Simulation summary

compound & space group & system & functional & remark & result & measured \\
\hline
(0001)-oriented Co3Mn surface & #166 & 9.9 Å slab & PBEsol & - & electron work function 5.14 eV & - \\
ordered Ga0.875Al0.125P & #8 & neutral Li interstitial defect (Li_i), 32 atoms per supercell, pure elements as reference & PBEsol+D3(BJ) & doubtful: it includes the strain energy of another functional's geometry & energy of formation 0.17 eV & - \\
(11-20)-oriented ZnCd2BeS4 surface & #160 & 9.6 Å slab & HSE06 & - & ionisation energy 6.57 eV & - \\
A15 IrMo3 & - & Ti dopant on a Mo site (TiMo), 1 of 24 replaced & r2SCAN & - & lattice parameter a 4.967 Å; average nearest-neighbor distance at the 14-coordinate dopant site 2.884 Å; ΔV_atom/V_atom 0.002 % & - \\
NbV4W5 & P4/mmm & (110) surface, 6.5 Å film & PBEsol & - & surface energy σ 3.22 J m-2 & - \\
In4NP3 & #38 & neutral vacant In site (VIn) (next to 4 P), 32 atoms per supercell, pure elements as reference & r2SCAN+rVV10 & - & energy of formation 2.06 eV & - \\
HgSnBi2 & Fm-3m & (110) surface, 10.8 Å film & HISS+SOC & doubtful & electronic density of states near the Fermi level (within about 0.2 eV) 0.356 states/eV per atom & - \\
Nb5WMo4 & P4/mmm & (101) surface, 9.4 Å film & HSE06 & - & electronic density of states near the Fermi level (within about 0.2 eV) 0.680 states/eV per atom & - \\
Zn4AgAu5 & #123 & Mg dopant on a Zn site (MgZn) (8-fold site), 1 of 16 replaced & r2SCAN & - & electronic density of states near the Fermi level (within about 0.4 eV) 0.233 states/eV per atom & - \\
HgMnC4N4Se4 & #82 & Si dopant on a C site (SiC), 1 of 8 replaced & N12 & - & cell spin magnetic moment 9.999 μB; maximum atom-resolved spin moment 4.211 μB & - \\
LiH3O2 & #12 & neutral vacant O site (VO) (4-fold site), 48-atom host supercell & HSE06+D3 & - & calculated widest gap in the density of states around EF 6.878 eV; calculated E_LUMO − E_HOMO 6.878 eV & - \\
(101)-oriented PdCoTi4 surface & #123 & 11.4 Å slab & MACE-MPA-0 (machine-learned potential) & - & surface energy σ 2.10 J m-2 & - \\
(11-20)-oriented CuNi5 surface & #187 & 4.9 Å slab & HSE06 & doubtful: the cells may be in different spin or electronic states, so their differences needn't come from the stated change & total magnetic moment per atom 0.74 Bohr magnetons per atom & - \\
(100)-oriented TiTl2O3 surface & #62 & 18.9 Å slab & HSE06 & doubtful: the cells may differ in a second way, such as a distortion that only some of them made, so their differences needn't come from the stated change & calculated smallest direct gap 3.073 eV & - \\
Na3Sr2CaSb2Bi & #38 & - & AM05 & - & hole conductivity effective mass (directional harmonic mean) 0.223 m₀ & - \\
W3B & #63 & neutral H interstitial defect (H_i), 24-atom host supercell & r2SCAN & - & electronic density of states near the Fermi level (within about 0.4 eV) 0.464 states/eV per atom & - \\
(100)-oriented SnV7 surface & #139 & 10.6 Å slab & r2SCAN & - & surface energy σ 2.41 J m-2 & - \\
SnInNi6 & #187 & - & mBEEF & - & electronic density of states near the Fermi level (within about 0.4 eV) 1.033 states/eV per atom & - \\
La2O3 & R-3c & - & r2SCAN & - & formation energy per atom -3.71 eV/atom & La2O3 (P-3m1): formation enthalpy = -1790 kJ/mol (298 K) \\
TiTe2 & P63mc & sheet, 2 layers & vdW-DF-cx & - & calculated electronic band gap 0.00 eV & bulk TiTe2 (P-3m1): band gap = 0 eV (metallic, no gap) \\
GaRuMg & - & (100)-oriented slab, slab thickness of about 10 Å, indexed in the ordered cell, Ga atoms nearest the surface replaced with Al & N12 & - & electronic density of states near the Fermi level (within about 0.2 eV) 0.579 states/eV per atom & - \\
SnCu4Sb & #216 & Mg dopant on a Sn site (MgSn), 1 of 4 replaced & WC & doubtful: it includes the strain energy of another functional's geometry & ΔE_sub -1.06 eV & - \\
MgYAuCu & F-43m & Ag substituting for Au, 1 in 8 & r2SCAN & - & lattice parameter a 6.773 Å; average nearest-neighbor distance at the 8-coordinate dopant site 2.955 Å; ΔV_atom/V_atom 0.216 % & - \\
ScSbSe2Te & #8 & - & rVV10 & - & formation energy per atom -0.83 eV/atom & - \\